DFT results

| Compound | Symmetry | System | Theory | Remark | Result | measured |
|---|---|---|---|---|---|---|
| polar o-HfO₂ with 3.12% of the cations replaced by Ba and 1.56% of the O sites left vacant as compensation | - | (001) film, in-plane biaxial strain -1%, a single quasi-random Hf₃₁BaO₆₃ configuration | DFT-PBEsol | not checked against measurements | a-axis lattice parameter 5.196 Å; lattice constant b 4.970 Å; unit-cell dimension along the c axis 5.102 Å | - |
| perovskite SrTiO₃ with 1 Ti replaced by Al and 1 O by F in a supercell of 4 formula units | - | most stable configuration found, fully relaxed, P4 symmetry, pseudocubic a ≤ b ≤ c | r²SCAN+rVV10 | not checked against measurements | cell length a 3.853 Å; lattice parameter b 3.853 Å; length of lattice vector c 3.913 Å; volume per formula unit 58.09 Å^3; average bond angle at the anions bridging octahedra 175.1 deg | - |
| rutile cell of 8 TiO₂ formula units with 2 Ti replaced with Al and 1 O atom removed | - | lowest arrangement found, (101) film at 0% biaxial strain, space group Cm, the ideal rutile cell's axes | DFT (LDA) | not checked against measurements | cell length a 4.504 Å; lattice parameter b 4.504 Å; length of lattice vector c 2.927 Å; volume per formula unit 29.68 Å^3; greatest deviation of any interaxial angle from 90° 1.7 deg | - |
| polar orthorhombic (Pca21) Hf0.5Zr0.5O2 with Ba on 3.12% of the cation sites and compensating vacancies on 1.56% of the O sites | - | stress-free, one quasi-random Zr16Hf15BaO63 cell | DFT-HSE06 | not checked against measurements | a-axis lattice parameter 5.278 Å; lattice constant b 5.051 Å; unit-cell dimension along the c axis 5.101 Å | - |
| tetragonal FKNb₄O₅ | P4/mmm | - | DFT-r2SCAN | - | a-axis length 4.162 Å; length of lattice vector c 8.375 Å | a = 4.155, c = 8.377 Å (X-ray diffraction) |
| strontium and tin co-doped zinc blende AlN, 4.17 at.% Sr and 4.17 at.% Sn on the cation sublattice | - | cell and ions relaxed to zero stress, single Al₄₄Sr₂Sn₂N₄₈ SQS cell | DFT-r2SCAN | not checked against measurements | a-axis lattice parameter 4.441 Å | - |
| Ba-substituted perovskite SrZrO₃ (6 Ba on Sr sites per 8 formula units) | - | single quasirandom supercell, fully relaxed at zero pressure, P21/m phase, pseudocubic lattice parameters a ≤ b ≤ c | r²SCAN+rVV10 | not checked against measurements; its symmetry isn't settled | cell length a 4.162 Å; lattice parameter b 4.162 Å; length of lattice vector c 4.193 Å; volume per formula unit 72.64 Å^3; average bond angle at the anions bridging octahedra 169.0 deg; greatest deviation of any interaxial angle from 90° 0.1 deg | - |
| layered hexagonal AlN alloyed with Zn and Mo (6.25% and 2.08% of the cation sublattice, respectively), flat layers imposed | - | cell and ions relaxed to zero stress, single Al₄₄Zn₃MoN₄₈ SQS cell | DFT-r2SCAN | not checked against measurements | a-axis lattice parameter 3.301 Å; unit-cell dimension along the c axis 4.199 Å | - |